Formula	Symmetry	System	Method	Remark	Result	experiment
LiYSTe	P3m1	-	DFT-PBEsol	-	lowest optical phonon at the zone centre (negative if imaginary) 98.19 cm⁻¹; mean electronic relative permittivity 6.453; long-wavelength refractive index (mean over directions) 2.540; birefringence (extraordinary less ordinary index) -0.481	-
TaZrCrMo3	R3m	-	DFT-HSE06	-	calculated band gap 0.0 eV	-
zinc silicon nitride	R-3m, rhombohedral	-	DSH	-	calculated band gap 4.0 eV	-
Sn2GeSi5	P3m1	-	PET-OMat-S (machine-learned potential)	-	volume 24 Å³/atom	-
hexagonal GeMn3	-	-2.4% (11-20) biaxial strain	DFT-PBEsol	-	density of states within about 0.2 eV of the Fermi level 1.268 states/eV per atom; spin polarisation near the Fermi level 46.34 %; largest spin moment on one atom 1.494 μB; energy relative to the unstrained cell 13.61 meV/atom; mean in-plane stress, positive in tension -7.642 GPa	unstrained GeMn3 (D0_19, P63/mmc): ordered moment = 2.4 μB (for Mn, 77 K, composition Mn3.4Ge)
Co3Mo2Ti3V3W	Imm2, orthorhombic	-	rev-vdW-DF2	-	calculated band gap 0.0 eV	-
GaInSSe2	Cc, monoclinic	-0.5% (010) biaxial strain	DFT-r2SCAN	without LO-TO splitting	highest zone-center phonon 381 cm-1	-
AsGePb3Sb3Sr2	Cm, monoclinic	-	LAK	doubtful: it includes the strain energy of another functional's geometry	energy of mixing from Sr2Ge4Sb3As and Sr2Pb4Sb3As in the Cm structure -0.153 meV/atom	-
BeGeHgSe4	I-4, tetragonal	-	DFT-r2SCAN	-	electron effective mass 0.14 m_e	-
TiTaSi4	F222	-	BEEF-vdW	-	density of states within about 0.2 eV of the Fermi level 0.267 states/eV per atom	-
nickel arsenic sulfide	Pmn21, orthorhombic	-	r2SCAN+rVV10	-	volume 16 Å³/atom	NiAsS (P213): volume = 15.28 Å³/atom (diffraction)
La4O9Sc2	P-3m1, trigonal	-	r2SCAN+D3(BJ)-ATM	-	hole mass (harmonic mean over directions) 1.763 m_e	-
Rb4HCl3	Cmmm	at 6 GPa	PBEsol+D3(BJ)	-	calculated smallest direct gap 4.088 eV	-
AgB2CuS4	I-4, tetragonal	-	DFT (LDA)	-	mean electronic relative permittivity 8.237; long-wavelength refractive index (mean over directions) 2.870; birefringence (extraordinary less ordinary index) -0.112	-
LiCu3SSe	P3m1	-	PET-OMAD-S (machine-learned potential)	-	formation energy -0.3 eV/atom	-
calcium hexafluorozirconate	Cmme, orthorhombic	-	DFT-PBEsol	-	volume 13 Å³/atom	-
GeSi3TaW	Amm2, orthorhombic	-	DFT-HSE06	-	volume 14 Å³/atom	-
Au5Co	Cmmm, orthorhombic	-	DFT-HSE06	not the ground state	formation energy 0.0 eV/atom	-
Al2C2HfSc3	P3m1, trigonal	-	SevenNet-l3i5 (machine-learned potential)	-	bulk modulus 92 GPa	-
O3PdTe	P21/m, monoclinic	-0.5% (001) biaxial strain	r2SCAN+rVV10	-	lowest optical phonon at the zone centre (negative if imaginary) 87.25 cm⁻¹	-
ZrIrGe	P-62m	-	DFT (LDA)	doubtful: it includes the strain energy of another functional's geometry	formation energy -0.9 eV/atom	-
GaAl3N3Bi	P3m1	-	DFT-HSE06	-	calculated band gap 0.0 eV	-
HfRu2Ti	Fm-3m, cubic	-1.2% (001) biaxial strain	DFT-r2SCAN	-	calculated band gap 0.0 eV	-
CuIn4Pt	I422, tetragonal	-	DFT-r2SCAN	-	calculated band gap 0.0 eV	-
SbTaTi	I4/mmm, tetragonal	-	PET-MAD-S 1.6 (machine-learned potential)	-	lowest optical phonon at the zone centre (negative if imaginary) 88.02 cm⁻¹	-
GeSi2Sn2	R-3m, rhombohedral	-1.6% (0001) biaxial strain	PET-MAD-S 1.6 (machine-learned potential)	-	lowest optical phonon at the zone centre (negative if imaginary) 29.31 cm⁻¹	-
C2Ga2NbZr3	P3m1, trigonal	-	DFT-PBEsol	-	elastic constant C33 240.6 GPa; elastic constant C44 105.1 GPa; Poisson's ratio (Hill average) 0.234; longitudinal speed of sound in a polycrystal 6.311 km/s; transverse speed of sound in a polycrystal 3.721 km/s; elastic Debye temperature 488.1 K	-
YScZnIn	F-43m	-	TPSS	-	formation energy -0.4 eV/atom	-
Ga2Al5P4Sb3	R3m	+1.5% biaxial strain in the (11-20) plane	DFT-r2SCAN	-	energy relative to the unstrained cell 5.119 meV/atom; mean in-plane stress, positive in tension 2.216 GPa	-
Ge4TaV	C2/m, monoclinic	-	PET-OMAD-S (machine-learned potential)	without LO-TO splitting	highest zone-center phonon 250 cm-1	-
F6LiRu	P312, trigonal	-	SevenNet-0 (machine-learned potential)	-	lowest optical phonon at the zone centre (negative if imaginary) 90.08 cm⁻¹	-
AlAs4BGaIn	Pm, monoclinic	-	PBEsol+D4	-	shear modulus (Hill average) 43.48 GPa; Young's modulus (Hill average) 109.9 GPa; highest zone-centre vibration of the computed cell 574.5 cm⁻¹; energy of mixing from In2GaBAs4 and Al2GaBAs4 in the Pmm2 structure 2.727 meV/atom; Poisson's ratio (Hill average) 0.264; Vickers hardness (empirical estimate) 6.565 GPa	-